{"formula": "Sr2Bi2O5", "sg": "Pnma", "xc": "r2SCAN+D3", "calculated least direct gap [eV]": 2.71}
{"formula": "thallium bismuth telluride TlBiTe2", "sg": "R-3m", "xc": "LAK", "volume [Å³/atom]": 39.0}
{"formula": "zirconium chloride ZrCl4", "sg": "P2/c", "xc": "HSE06", "lattice constant a [Å]": 7.015, "lattice constant b [Å]": 8.347, "lattice constant c [Å]": 6.307, "cell angle β [degrees]": 106.14, "measured": "a = 6.361, b = 7.407, c = 6.256 Å (X-ray diffraction, on the paper's own axes)"}
{"formula": "scheelite-type BaWO4", "sg": "I41/a", "xc": "LAK", "formation energy [eV/atom]": -2.98, "measured": "formation enthalpy = -407.7 kcal/mol (298 K)"}
{"formula": "CeRhAs", "sg": "Pnma", "xc": "revPBE+D3", "bulk modulus [GPa]": 132, "measured": "bulk modulus = 70 GPa (250 K, synchrotron powder XRD in a diamond anvil cell to 2.5 GPa)"}
{"formula": "Ba2RbP5O15", "sg": "Pc", "case": "using the r²SCAN-relaxed structure", "xc": "DD-RSH-CAM with spin-orbit coupling", "calculated least direct gap [eV]": 10.01}
{"formula": "BaFeF4", "sg": "Cmc21", "xc": "r2SCANh", "volume [Å³/atom]": 15.1, "measured": "volume = 15.33 Å³/atom (diffraction)"}
{"formula": "tetragonal BiOCl", "sg": "P4/nmm", "case": "geometry optimized at the r²SCAN+rVV10 level", "xc": "r2SCAN+rVV10 with independent particles and HSE06's gap, where absorption reaches 1 per μm", "remark": "by direct transitions alone, 0.63 eV above the indirect gap", "calculated optical gap [eV]": 4.21, "measured": "band gap = 3.46 eV (experimental value quoted from Springer Materials)"}
{"formula": "neodymium gallium oxide NdGaO3", "sg": "Pnma", "xc": "r2SCAN", "remark": "without LO-TO splitting", "highest zone-center phonon frequency [cm-1]": 695}
{"formula": "alpha-ThC2", "xc": "MACE-MPA-0 (a learned potential that was trained on PBE), at its own relaxed structure and not DFT's", "volume [Å³/atom]": 15.8, "measured": "volume = 14.69 Å³/atom (diffraction)"}
{"formula": "inverse spinel Fe2CoO4", "sg": "Imma", "xc": "rev-vdW-DF2", "remark": "in the model cell's axes, which needn't be the real crystal's", "elastic constant C11 [GPa]": 274, "elastic constant C12 [GPa]": 127, "elastic constant C13 [GPa]": 141, "elastic constant C33 [GPa]": 236, "elastic constant C44 [GPa]": 59.0, "elastic constant C66 [GPa]": 49.6}
{"formula": "beta-YF3", "xc": "PBEsol", "lattice constant a [Å]": 6.355, "lattice constant b [Å]": 6.833, "lattice constant c [Å]": 4.349, "measured": "a = 6.367, b = 6.858, c = 4.393 Å (orthorhombic beta-YF3 type, 293 K, Pnma setting, X-ray diffraction, on the paper's own axes)"}